First-principles data

formula, symmetry, functional, mean atomic volume [Å3/atom], measured
Li₃BO₃, R3m, PBE0, 8.8, Li3BO3 (P21/c): volume 8.74 Å³/atom (diffraction)
GdPd₂Ga₃, P6/mmm, r²SCAN, 17.4, -